Calculated properties

formula, symmetry, system, lab value, theory, remark, computed band gap [eV]
Ba2PbO4, Pbam, -, "Ba2PbO4 (tetragonal, I4/mmm): band gap 1.7 eV (powder)", HSE12, -, 3.12
orthorhombic Ru3Ir, Pmm2, using the Ru3Ni cell parameters, -, HSE06 hybrid DFT, -, 0.00
tetragonal Sr2NbO4, I4/mmm, +2% strain applied along the [110] axis, -, vdW-DF-cx, -, 0.00
KNaBa2Br6, R3, -, -, GW (G₀W₀@r²SCAN), -, 7.13
monoclinic Rb2Cd2OSe2, C2/m, -, -, HSE06 hybrid DFT, -, 2.41
cubic LiTiPdTl, F-43m, using the LiTiPdAl cell parameters, -, r2SCAN meta-GGA, -, 0.79
rhombohedral SrCaBi2O6, R3, -, -, revPBE0, -, 4.13
tetragonal CaY2Cu2Au, I4mm, using the CaY2Pt2Au cell parameters, -, HSE06 hybrid DFT, -, 0.00
Zn2Cd2OTe3, C2, -, -, r²SCAN0, -, 1.71
YBiCu2O4, P-3m1, 1 + 1 superlattice, -, HSE06 hybrid DFT, -, 2.17
rhombohedral CaNi4O8, R-3m, ε_biax = +0.5% in the (0001) plane, -, HSE06 hybrid DFT, -, 1.49
tetragonal Rb2Li2SeTe, P4mm, using the K2Li2SeTe cell parameters, -, DFT (PBEsol), -, 2.48
Co4Si, I4/m, -, -, HSE06 hybrid DFT, -, 0.00
tetragonal Sc2MnAuC, P4/mmm, pressure: 4 GPa, -, DFT (PBEsol), not the ground state, 0.00
tetragonal CuPS3, P42/mnm, pressure: 6 GPa, "CuPS3 (P42/mnm) at ambient pressure: band gap 2.2 eV (298 K, UV-vis diffuse reflectance)", HSE06 hybrid DFT, -, 2.07
A15 niobium-tin, -, +2% strain applied along the [111] axis, "unstrained Nb3Sn (A15, Pm-3n): band gap 0 eV (a metal, no gap)", HSE06 hybrid DFT, -, 0.00